Calculated properties

compound	space group	case	theory	remark	result	measured
ordered Zr₀.₅Ti₀.₅Si₂	Pmma	-	r²SCAN+D3(BJ)	-	density of states within about 0.4 eV of the Fermi level 0.259 states/eV per atom	-
Mo₂Rh₃Co₃	P6̄m2	neutral Co_Mo (site 2 of 2), 24 atoms/cell	r2SCAN	-	mean outward shift of the defect site's first shell of neighbours -0.016 Å; largest shift of a host atom 0.032 Å	-
Nb₂Ru	P3̄m1	(112̄0) surface plane, 6.7-Å-thick slab	r2SCAN	-	mean distance to the nearest neighbour 2.679 Å; distance between the film's outermost nuclei 4.693 Å; shortest distance between two atoms 2.585 Å	-
K2WO3S	C2/m	neutral W vacancy, 28-atom cell, from the pure elements	LDA	doubtful: it includes the strain energy of another functional's geometry	formation energy 3.95 eV	-
ZnSnO₃	Pnc2	(010) surface plane, 15.6-Å-thick slab	HSE06	-	calculated smallest direct gap 2.543 eV	bulk ZnSnO3 (R-3): optical gap 3.7 eV (at an unstated temperature, by optical absorption)
Co₃SiGe₂	P3̄m1	-	PBEsol	-	magnetic moment 0.31 μB per atom	-
CaWO4	C2/c	-	HSE06	-	calculated widest gap near the Fermi level 5.641 eV; calculated gap between filled and empty levels 5.641 eV	-
Ti₂Pt	-	thin (100)-oriented layer, approximately 8 Å thick, with Rh on the outermost Pt sites	HISS	-	density of states within about 0.2 eV of the Fermi level 0.502 states/eV per atom	-